| Crystal | Space group | Case | Theory | Remark | Calculated band gap [eV] | measured |
|---|---|---|---|---|---|---|
| (100) NiRuSi₄ surface | #12 | 18.6 Å thin film | GGA-PBE | - | 0.00 | - |
| ZnMg₂O₃ | #71 | - | PBE+D3(BJ) | - | 2.66 | - |
| (100) ordered Ge₀.₈Si₀.₂ surface | #12 | H-passivated thin film, t = 5.8 Å | HSE06@PBE | - | 2.34 | bulk Ge0.8Si0.2 (diamond, random alloy, Fd-3m): band gap 0.85 eV (300 K) |
| (100) MgNaAs surface | #129 | 10.9 Å thin film | HSE06@PBE | - | 1.40 | - |
| (110) Zn₂AuNi₂Ti surface | #99 | 8.4 Å thin film | revPBE | - | 0.00 | - |
| FeCoNi | - | (100) film, about 12 Å thick ({0001} on the underlying hexagonal axes), with Mn for the outermost Co | LDA | doubtful | 0.00 | - |
| GaSe | #12 | 2D sheet, 2 layers thick | r2SCAN+D3(BJ) | - | 1.72 | GaSe (monolayer, P-6m2): band gap 3.5 eV (monolayer, film, scanning tunnelling spectroscopy) |
| ordered Sn₀.₇₅Ge₀.₂₅SSe | #156 | - | HSE06@PBE | - | 1.12 | - |
| (010) AlIn₂P₃ surface | #9 | 6.1 Å thin film | LDA | - | 0.54 | - |
| K2HN | R3m | - | r²SCAN | - | 0.84 | - |
| TiNbN2 | I41/amd | (001) surface, 8.7 Å film | GGA-PBE | - | 0.00 | - |
| ZrPbS₃ | #8 | - | rev-vdW-DF2 | - | 0.00 | - |